Task: estimate the r2SCANh result for K2PdSe10 [Pbam].
Answer: volume per atom 30.4 A^3/atom

Task: estimate the PBE0 result for sphene (CaTiSiO5) [C2/c].
Answer: formation energy from the elements -3.20 eV atom⁻¹
As measured, CaTiSiO5 (sphene) has a formation enthalpy of -619 kcal/mol, or -3.355 eV/atom.

Task: estimate the DFT (LDA) result for montebrasite (LiAl(PO4)(OH)).
Answer: lattice constant a 4.962 Å, unit cell dimension b 5.150 Å, c-axis lattice parameter 6.944 Å, α 106.35 °, angle between the a and c axes 109.16 ° and lattice angle γ 98.21 °
Experimentally, it has a = 5.18, b = 7.15, c = 5.04 Å (triclinic montebrasite, structure determination from earlier work, on the paper's own axes).

Q: What does r2SCAN-L give for NaCl-type YbSe?
A: The formation energy from the elements is -2.13 eV atom⁻¹.
Experiment gives it a formation enthalpy of -443.9 kJ/mol (298 K, mean of second and third law, EuSe thermal functions used, Knudsen weight loss).

Q: What does r2SCANh give for Rb2Cu2TiS4 [P42/mcm]?
A: The volume per atom is 23.1 A^3/atom.
Experiment gives it a volume of 22.95 Å³/atom (153 K, diffraction).

Q: What does MS2 give for γ-CuCl?
A: The second-order elastic constant C33 is 61.2 GPa, the second-order elastic constant C44 is 11.0 GPa and the second-order elastic constant C66 is 11.0 GPa.
Measurements on it find a C44 of 13.6 GPa (single crystal, 300 K).

Task: estimate the r2SCAN+D4 result for LiN3 [C2/m].
Answer: lattice constant a 5.508 Å, unit cell dimension b 3.278 Å, c-axis lattice parameter 4.826 Å and angle between the a and c axes 104.76 °
Experimentally, it has a = 5.627, b = 3.319, c = 4.979 Å (on the paper's own axes).

Q: What does RPBE give for Zn2MoO4(TeO3) [P21] (remark: it relaxed far from the starting structure)?
A: The volume per atom is 19.7 A^3/atom.
In the lab, it shows a volume of 14.14 Å³/atom (293 K, diffraction).

Task: estimate the BLYP result for Sr2SnS3F2 [Pnma].
Answer: formation energy from the elements -2.23 eV atom⁻¹

Q: What does r2SCAN+D4 give for Ba4Cu3Ge20 [Pm-3n]?
A: The volume per atom is 22.3 A^3/atom.
Experimentally, it has a volume of 22.53 Å³/atom (diffraction).

Task: estimate the PBE0 result for Eu3In2P4 [Pnnm].
Answer: spin magnetic moment of Eu 6.90 Bohr magnetons

Q: What does DFT-r2SCAN give for rock salt ThS?
A: The volume per atom is 23.4 A^3/atom.
In the lab, it shows a volume of 22.93 Å³/atom (diffraction).

Task: estimate the vdW-DF-cx result for NaCeP2Se6 [P21/c].
Answer: formation energy from the elements -0.73 eV atom⁻¹

Task: estimate the DFT (LDA) result for BaV6O11 [P63/mmc].
Answer: isotropic modulus of rigidity 107 GPa, Young's modulus (isotropic average) 277 GPa, orientation-averaged Poisson's ratio 0.300, second-order elastic constant C11 392 GPa, second-order elastic constant C12 179 GPa and second-order elastic constant C13 156 GPa

Task: estimate the OFR2 result for RhGe [Pnma].
Answer: lattice constant a 5.634 Å, unit cell dimension b 3.318 Å and c-axis lattice parameter 6.389 Å
Experimentally, it has a = 5.7, b = 3.25, c = 6.48 Å (diffraction, on the paper's own axes).

Q: What does DFT-r2SCAN give for AlOCl [Pmmn]?
A: The cohesive energy is 5.20 eV atom⁻¹.